Simulation summary

| compound | space group | system | observed | functional | result |
|---|---|---|---|---|---|
| cubic perovskite CsHgF3 | Pm-3m | +2.4% biaxial strain in the (001) plane, other dimensions held | - | HSE06@PBE | calculated smallest direct gap 4.719 eV |
| Ge2CO2 | I-4m2, tetragonal | - | - | DFT-LDA | elastic constant C13 39.62 GPa; elastic constant C33 54.85 GPa; elastic constant C44 39.09 GPa; Poisson's ratio (Hill average) 0.195 |
| ordered Ga0.5Al0.5P0.75As0.25 | Amm2, orthorhombic | +1.8% shear strain between [001] and [010] | - | GGA-PBEsol | mean distance to the nearest neighbour 2.369 Å; shortest distance from As to its first shell of neighbours 2.418 Å; longest distance from As to its first shell of neighbours 2.438 Å |
| ordered InP0.5As0.5 | R3m, rhombohedral | - | - | PET-OMat-S (machine-learned potential) | volume 28.0 Å³ per atom |
| Pb2Si3C4Ge | R3m | - | - | r2SCAN meta-GGA | density of states within about 0.2 eV of the Fermi level 0.173 states/eV per atom |
| YBiAlN3 (yttrium bismuth aluminum nitride) | Imm2, orthorhombic | at 4 GPa | - | GGA-PBE | calculated smallest direct gap 1.226 eV |
| Fe3Pt2Ni3 intermetallic | P4mm, tetragonal | -3% uniaxial strain along [110] | - | GGA-PBEsol | lattice constant a 3.565 Å; lattice constant c 7.489 Å; density 12.81 g/cm³; mean distance to the nearest neighbour 2.484 Å; shortest distance from Fe to its first shell of neighbours 2.483 Å; longest distance from Fe to its first shell of neighbours 2.685 Å |
| TiBiFe2O6 (titanium bismuth iron oxide) | R3, rhombohedral | +4.5% biaxial strain in the (0001) plane, other dimensions held | - | GGA-PBEsol | net moment 0.01 μB per atom |
| Ce3HfO8 (cerium hafnium oxide) | P4/mmm, tetragonal | - | - | HSE06 hybrid DFT | calculated band gap 3.55 eV |
| wurtzite AlN | P63mc | +0.75% biaxial strain in the (0001) plane | unstrained AlN (P63mc): volume = 10.43 Å³/atom (diffraction) | GGA-PBEsol | volume 10.6 Å³ per atom |
| CdZn6Se2Te5 | R3m | - | - | DFT-LDA | volume 26.6 Å³ per atom |
| TaMnGe4 (tantalum manganese germanide) | C2/m, monoclinic | +2.4% uniaxial strain along [010] | - | GGA-PBE | net moment 0.21 μB per atom |
| AlCo intermetallic | P-6m2, hexagonal | - | - | MACE-MPA-0 (machine-learned potential) | volume 12.1 Å³ per atom |
| VCoNiSi3 (vanadium cobalt nickel silicide) | R3m, rhombohedral | +2.4% uniaxial strain along [0001] | - | r2SCAN meta-GGA | volume 13.1 Å³ per atom |
| lead metastannate (PbSnO3) | P4mm, tetragonal | on the lattice of PbTiO3 | unstrained PbSnO3 (Fd-3m): band gap = 2.8 eV (powder, UV-vis diffuse reflectance) | HSE03 | calculated band gap 2.36 eV |
| SnMoS4 (tin molybdenum sulfide) | P-6m2, hexagonal | - | - | r2SCAN meta-GGA | calculated smallest direct gap 1.122 eV |